Simulation summary

Calculations on rock-salt ZrN (Fm-3m) with PBEsol yield an electronic mean free path ℓ at 300 K of 6.085 nm.

With PBEsol, we obtain for Nb2TaTi (P4mm, #99) a DOS near E_F (about ±0.2 eV) of 1.605 states/eV per atom, a mean magnitude of the group velocity on the Fermi surface of 3.984 10⁵ m/s, a direction-averaged Drude plasma frequency of 7.005 eV, an unscreened plasma energy in the basal plane of 7.240 eV, an intraband plasma energy for polarisation parallel to the c axis of 6.508 eV and a ρ_0λ averaged over transport directions of 4.811 10⁻¹⁶ Ω m².

With PBEsol, we obtain for Mo2SrBaO8 (I-4, #82) (remark: doubtful) a m_e* of 2.59 mₑ.

Calculations on ζ′-SnAu5 with r2SCAN yield a length of lattice vector a of 5.130 angstrom, a lattice parameter c of 14.52 angstrom, a calculated density of 16.61 g/cm³ and an average nearest-neighbor distance of 2.930 angstrom. Experiment gives SnAu5 (R32) a = 5.092, c = 14.333 Å (diffraction) and a density of 17.08 g/cm³ (ζ', hcp).

With optB88-vdW, we obtain for 2H-SiC (P63mc) (at 20 GPa) a calculated electronic band gap of 2.32 eV. Experimentally, SiC (2H, P63mc) at ambient pressure has a band gap of 3.33 eV.

Calculations on rutile tin dioxide (P4_2/mnm, #136) with PBEsol yield a volume per atom of 12.2 Å3/atom. Experiment gives SnO2 (P42/mnm) a volume of 11.91 Å³/atom (diffraction).

Calculations on Na2HgO2 (I4/mmm) (-4.5% biaxial strain in the (001) plane, other dimensions held) with PBE+D3 (remark: doubtful) yield a direction-averaged hole mass m_h (harmonic mean) of 1.831 mₑ.

With PBE, we obtain for rock-salt SrS (Fm-3m) (remark: without LO-TO splitting) a top zone-centre optical mode of 173 cm^-1. When it is measured, the zone-centre TO phonon is 185 cm⁻¹.

With GW (G0W0@PBEsol), we obtain for rock salt lead selenide (2 GPa) a calculated electronic band gap of 0.60 eV. Experiment gives PbSe (halite, Fm-3m) at ambient pressure a band gap of 0.27 eV.

With PBEsol, we obtain for antifluorite potassium hexachloroplatinate (Fm-3m, #225) a G_Hill of 8.35 GPa, a Young's modulus (Voigt–Reuss–Hill average) of 21.32 GPa, a c11 of 24.66 GPa, a c12 of 11.52 GPa and a c44 of 9.81 GPa.

With PET-OMAD-S (machine-learned potential), we obtain for Ta2HfC3 (I4/mmm, #139) a bulk elastic modulus of 281 GPa.

With PBEsol, we obtain for GaInN2 (P3m1, #156) ((0001) in-plane biaxial strain of -3%) a polycrystalline transverse sound velocity of 3.228 km s⁻¹ and a Debye temperature from elastic constants of 460.6 K.

With LDA, we obtain for Ta2WN3 (P-6m2) (remark: doubtful: it includes the strain energy of another functional's geometry) an enthalpy of formation of -1.19 eV atom⁻¹.

Calculations on InAuAgSn (P3m1) with PBEsol yield a resistivity ρ at 300 K of 10.9 uOhm cm.

With MACE-MPA-0 (machine-learned potential), we obtain for AlGa2As2Sb (I-4m2, #119) (remark: without LO-TO splitting) a top zone-centre optical mode of 327 cm^-1.

With PET-OMAD-S (machine-learned potential), we obtain for GaScY2N4 (R-3m, #166) a G_Hill of 71.72 GPa, a Young's modulus (Voigt–Reuss–Hill average) of 189.9 GPa, a c11 of 312.3 GPa, a c12 of 136.5 GPa, a c13 of 94.75 GPa and a c33 of 345.2 GPa.

With PBE+D3(BJ), we obtain for orthorhombic silicon disulfide (Ibam, #72) (+2.4% uniaxial deformation along [100]) a G_Hill of 8.01 GPa, a Young's modulus (Voigt–Reuss–Hill average) of 20.75 GPa, a strain-induced change in total energy of 0.165 meV atom⁻¹, an applied uniaxial stress (σ > 0 for tension) of 0.141 GPa and a ν_VRH of 0.295.

With r2SCAN, we obtain for indium (In) (R-3m, #166) a calculated density of 5.829 g/cm³, an average nearest-neighbor distance of 2.899 angstrom, a length of lattice vector a of 8.009 angstrom, a lattice parameter c of 21.20 angstrom and a mean distance between the In site and its first-shell neighbors of 3.020 angstrom. Measurements on In (A6, I4/mmm) find a density of 7.31 g/cm³ (298 K).

Calculations on wurtzite ZnO (P63mc) (+2.4% biaxial strain in the (0001) plane) with PBEsol yield an out-of-plane strain normal to (0001) of -2.514 %.

Calculations on LaLi (P4/mmm, #123) with PBEsol yield a volume per atom of 27.8 Å3/atom.

With PET-OMat-S (machine-learned potential), we obtain for dihafnium silicide (Hf2Si) (I4/mcm, #140) a volume per atom of 18.7 Å3/atom.

With PBE, we obtain for HfTaC2 (P-3m1, #164) a lowest Γ-point phonon frequency excluding acoustic modes (imaginary reported as negative) of 40.38 cm^-1.

With PBEsol, we obtain for strontium iodide (SrI2) (Fm-3m, #225) a calculated minimum direct band gap of 2.968 eV.

With PBEsol, we obtain for HfTiCN (P3m1, #156) an enthalpy of formation of -1.23 eV atom⁻¹.